Simulation summary

| Crystal | Symmetry | Case | expt. | Functional | Remark | Result |
|---|---|---|---|---|---|---|
| Ga2AlP2As | Cm | +1.6% uniaxial strain along [100], other dimensions held | - | GFN1-xTB (tight binding) | - | energy relative to the unstrained cell 2.110 meV/atom; uniaxial stress, positive in tension 1.856 GPa |
| LuCuSe2 | R-3m | - | - | rev-vdW-DF2 | - | theoretical smallest direct gap 2.019 eV |
| ZrGe2 | Fddd | - | - | r2SCAN | - | lowest optical phonon at the zone centre (negative if imaginary) 99.21 cm⁻¹ |
| ordered Ba0.5Sr0.5BrI | Imma | - | - | r2SCAN | - | volume 37.2 Å³/atom |
| Fr2Na2TeSe | Imma | - | - | PBEsol | - | static permittivity 10.1 |
| CsCdTlCl6 | P312 | -0.75% biaxial strain in the (0001) plane | - | r2SCAN50+SOC | - | theoretical smallest direct gap 6.543 eV |
| ordered AlAs0.5Sb0.5 | P-4m2 | -0.5% uniaxial strain along [110] | - | PBEsol+D3(BJ) | - | energy relative to the unstrained cell 0.131 meV/atom; uniaxial stress, positive in tension -0.301 GPa |
| MgLaScCd | F-43m | - | - | PET-OMat-S (machine-learned potential) | - | energy of formation -0.16 eV/atom |
| As2Se3 | P-3m1 | +0.8% biaxial strain in the (0001) plane | unstrained As2Se3 (amorphous): optical gap 1.76 eV (300 K, liquid quenched) | optB86b-vdW | - | theoretical band gap 0.36 eV |
| NaAu2AlF6 | R-3 | - | - | HSE06 | - | energy of formation -2.17 eV/atom |
| LaTiPt2Al | I-4m2 | - | - | PBEsol+SOC | doubtful: it includes the strain energy of another functional's geometry | energy of formation -0.97 eV/atom |
| orthorhombic Ba2In2O5 | - | -1% biaxial strain in the (001) plane | - | MACE-MPA-0 (machine-learned potential) | - | energy relative to the unstrained cell 1.907 meV/atom; mean in-plane stress, positive in tension -1.736 GPa |
| ordered Mg0.5Zn0.5SiP2 | I-4 | - | - | r2SCAN | - | lowest optical phonon at the zone centre (negative if imaginary) 113.9 cm⁻¹; mean lattice thermal conductivity at 300 K 19.25 W/(m K); lattice thermal conductivity across the c axis at 300 K 19.04 W/(m K); lattice thermal conductivity along the c axis at 300 K 19.67 W/(m K); mean lattice thermal conductivity at 300 K with a single isotope of each element 19.85 W/(m K) |
| InAl2P2Sb | Cm | -1.2% uniaxial strain along [100] | - | PET-OMat-S (machine-learned potential) | - | mean lattice thermal conductivity at 300 K 17.84 W/(m K); mean lattice thermal conductivity at 300 K with a single isotope of each element 17.95 W/(m K) |
| V2Ta3 | R-3m | - | - | PBEsol | - | phonon-limited resistivity at 300 K 28.3 μΩ cm |
| ordered Cs0.5Rb0.5I0.25Br0.75 | Cm | - | - | r2SCAN | - | highest zone-centre vibration of the computed cell 89.74 cm⁻¹; energy of mixing from CsRbBr2 and CsRbI2 in the P-6m2 structure 6.394 meV/atom |
| LaRuGa5 | P4/mmm | - | - | PBEsol | - | shear modulus (Hill average) 55.95 GPa; Young's modulus (Hill average) 139.6 GPa; elastic constant C11 175.6 GPa; elastic constant C12 36.33 GPa; elastic constant C13 61.59 GPa; elastic constant C33 160.3 GPa |
| Mo2N | R-3m | - | Mo2N (I41/amd): volume 11.76 Å³/atom (diffraction) | PET-OMat-S (machine-learned potential) | - | volume 12.1 Å³/atom |
| NiRh2Al3 | P-3m1 | - | - | LDA | - | energy of formation -0.90 eV/atom |
| ordered SrTe0.25Se0.75 | R-3m | - | - | PET-MAD-S 1.6+D3(BJ) (machine-learned potential) | - | volume 31.8 Å³/atom |
| Hf4N4AtBr3 | Fmm2 | - | - | optB88-vdW | doubtful: it includes the strain energy of another functional's geometry | energy of formation -1.95 eV/atom |
| cubic ZnS | - | +1.6% biaxial strain in the (110) plane, other dimensions held | - | PBEsol | - | lowest optical phonon at the zone centre (negative if imaginary) 260.7 cm⁻¹ |
| ZrPt2SSe5 | P3m1 | +2.25% uniaxial strain along [0001] | - | HSE06+D3(BJ) | - | theoretical band gap 0.00 eV |
| AlB2P2As | Imm2 | at 5 GPa | - | PBEsol+D3 | doubtful: the gap is so narrow that the bands may be crossed or inverted | theoretical band gap 0.11 eV |